Computed values

Y2PN in P4/mmm was studied in WC, where its elastic Debye temperature equals 503.6 K.
Within PBE+D3(BJ), a sheet of TaMoS4 in Cm (1 layer) is found to have an energy of formation of -0.98 eV/atom.
Within PBE, a strontium dopant on a barium site (Sr_Ba) in trigonal barium silicide (1 in 9) is found to have a density of states within about 0.4 eV of the Fermi level of 0.321 states/eV per atom.
A neutral Si vacancy (site 1 of 2) in Ge3Si3N8 in C2 (28-atom cell) was studied in WC, where its net spin moment of the cell equals 4 μB and its largest spin moment on one atom equals 0.620 μB.
LiSr₂CoN₂ in P4₂/mnm was studied in PBE, where its lattice constant a equals 5.398 Å and its lattice constant c equals 7.376 Å. Experiment gives LiSr2CoN2 (P42/mnm) a = 5.424, c = 7.307 Å (single crystal, 293 K, single-crystal X-ray diffraction).
Within r2SCAN, the neutral aluminum vacancy (V_Al) in GaAlO₃ in R32 (40-atom cell, from the pure elements) is found to have a defect formation energy of 12.95 eV.
hematite (iron sesquioxide) was studied in LDA, where its calculated band gap equals 0.00 eV. Experiment gives it a band gap of 2.2 eV (hematite, direct).
A zinc dopant on a bismuth site (Zn_Bi) in a sheet of dibismuth tritelluride (12.5% Zn) was studied in HSEsol (remark: doubtful), where its work function equals 5.86 eV.
Within PBEsol, SrCaTiSnO₆ in Pmmm (remark: doubtful: it includes the strain energy of another functional's geometry) is found to have an energy of formation of -2.70 eV/atom.
Within HSE03, a sheet of tetradymite-type Sb2SeTe2 in R-3m (1 layer) is found to have a calculated band gap of 0.89 eV. Experimentally, bulk Sb2SeTe2 (R-3m) has a band gap of 0.34 eV (296 K, optical transmission).
Within SevenNet-l3i5+D3(BJ) (machine-learned potential), Sr2SeS in P4/mmm is found to have an energy of mixing from SrS and SrSe in the Fm-3m structure of 13.14 meV/atom.
Li₁₈Si₇Ge in P3m1 was studied in r2SCAN (remark: doubtful: it includes the strain energy of another functional's geometry), where its energy of formation equals -0.27 eV/atom.
A (112̄0) slab of MgScGaO₄ in R3m (8.2 Å film) was studied in r2SCAN (remark: doubtful: the cells may differ in a second way, such as a distortion that only some of them made, so their differences needn't come from the stated change), where its electron affinity equals 2.30 eV.
A (112̄0) slab of CuPt-ordered GaAlAs₂ (6.0 Å film) was studied in HSE06@PBE, where its calculated band gap equals 0.82 eV.
Within LAK, CaNi2O4 in C2/c (remark: doubtful) is found to have a calculated widest gap near the Fermi level of 0.855 eV.
MgPtMnO₄ in Imma was studied in PBEsol, where its largest spin moment on one atom equals 3.547 μB.
Within PBE, Nb₂MoCo₉ in R3m (remark: doubtful: it includes the strain energy of another functional's geometry) is found to have an energy of formation of -0.11 eV/atom.
A (112̄0) slab of CuPt-ordered InAlP₂ in R3m (10.0 Å film) was studied in PBE+D3(BJ), where its calculated smallest direct gap equals 1.452 eV. In the lab, In0.5Al0.5P (zincblende random alloy, F-43m) shows a smallest direct gap of 2.6 eV (film, low-temperature optical absorption).
ZrMoSi in Fmmm was studied in PET-OMat-S (machine-learned potential) (remark: without LO-TO splitting), where its top optical phonon equals 420 cm-1.
Within PBEsol, Ba₂HF₃ in R3m is found to have an elastic constant C33 of 86.65 GPa, an elastic constant C44 of 23.79 GPa, a Poisson's ratio (Hill average) of 0.299, a longitudinal speed of sound in a polycrystal of 4.271 km/s, a transverse speed of sound in a polycrystal of 2.288 km/s and an elastic Debye temperature of 282.0 K.
Within HSE06, the neutral fluorine vacancy (V_F) in Li₄NF in I4₁/a (24-atom cell) (remark: doubtful) is found to have a calculated widest gap near the Fermi level of 0.807 eV.
A (112̄0) slab of potassium hexafluorobromate(V) in R3̄ (7.6 Å film) was studied in LDA, where its electron affinity equals 5.25 eV.
Neutral antisite niobium on the lithium sublattice (Nb_Li) (next to 2 Cu, 2 Li, 6 Nb and 1 Zr) in LiZrNbCu in Pmm2 (32-atom cell, from the pure elements) was studied in SevenNet-0 (machine-learned potential), where its defect formation energy equals -0.26 eV.
Within r2SCAN+D3(BJ), the neutral selenium vacancy (V_Se) in MoSSe in P6̄m2 (24-atom cell) is found to have a mean outward shift of the defect site's first shell of neighbours of -0.050 Å and a largest shift of a host atom of 0.062 Å.